DFT results

formula  symmetry  case  measured  functional  remark  computed electronic band gap [eV]
cubic LiCr2O4  Fd-3m, No. 227  -  -  r²SCAN+U  -  0.0
trigonal AgSbTeO6  P-31c, No. 163  -  -  r²SCANh  -  1.7
monoclinic ordered Ga0.25Al0.75N  Pm, No. 6  -  Ga0.25Al0.75N (alloy, wurtzite, P63mc): band gap 5.25 eV (film, 300 K, deep-UV photoluminescence)  G0W0 with spin-orbit coupling  -  5.6
monoclinic Mo7Si3  P2/m, No. 10  no spin  -  r²SCAN  -  0.0
trigonal MgMnVO3  P3m1, No. 156  -  -  HSE  -  2.4
tetragonal MgTe  I41md, No. 109  -  MgTe (F-43m): band gap 3.6 eV  HSE  -  1.9
Ni2FeF7  C2/c  -  -  r²SCAN+U  -  3.2
trigonal MnFeGe  P-3m1, No. 164  -  -  r²SCAN  -  0.0
CuAl2-type FeSn2  -  -  -  r²SCAN  -  0.0
rhombohedral Ca3TiO4  R-3m, No. 166  -  -  r²SCAN+U  -  1.1
monoclinic Tl2NiGeO5  C2/m, No. 12  -  -  r²SCAN+U  -  0.0
orthorhombic YIn3N4  Pbam, No. 55  -  -  r²SCAN  -  0.6
rhombohedral In2GeSe5  R-3m, No. 166  -  -  r²SCAN+rVV10  -  0.0
orthorhombic NaTaNb2N4  Pmma, No. 51  -  -  r²SCAN  -  0.0
Ag4WO5  I4  -  -  HSE  -  2.5
beta-B2O3  Cmc21  -  B2O3 (amorphous): optical gap 7.2 eV (UV absorption edge)  QSGW  -  13.5
orthorhombic PtAu2CrO6  Cmcm, No. 63  -  -  r²SCAN+U  -  0.0
orthorhombic Sm2CrN3  Immm, No. 71  -  -  HSE  4f levels left out  0.0
cubic Ti2MnIn  Fm-3m, No. 225  -  -  r²SCAN  -  0.0
monoclinic Sc4Ge4NO2F27  Pm, No. 6  -  -  HSE  -  2.3
monoclinic Ge2WO5  Cc, No. 9  -  -  r²SCAN  -  2.1
tetragonal AlPSe4  I-4, No. 82  -  -  HSE  -  2.3
triclinic Mg3Al3N5  P1, No. 1  -  -  DD-RSH-CAM  -  4.4
MgZn2O3  Immm  -  MgZn2O3 (alloy, P63mc): band gap 3.99 eV (film, optical transmission)  r²SCAN  -  2.4
orthorhombic K2SnTe3  Cmce, No. 64  -  -  r²SCAN  -  1.3
Ba3MoS6  P63/mmc  -  -  r²SCAN  -  0.0
monoclinic Sc2ZrO5  P21/c, No. 14  -  -  r²SCAN  -  5.0
monoclinic Bi2Pa2NpHfO12  C2/m, No. 12  -  -  HSE  -  3.4
triclinic SrIn2WTe6  P-1, No. 2  -  -  r²SCAN  -  0.0
tetragonal CdGeN2  I-42d, No. 122  -  -  HSE  -  2.1
monoclinic ordered Sb2Te1.5Se1.5  Cm, No. 8  -  Sb2Te1.5Se1.5 (alloy): optical gap 0.09 eV (optical properties)  r²SCAN+rVV10  -  0.2
orthorhombic ZrOSe  Pnma, No. 62  -  -  HSE  -  2.5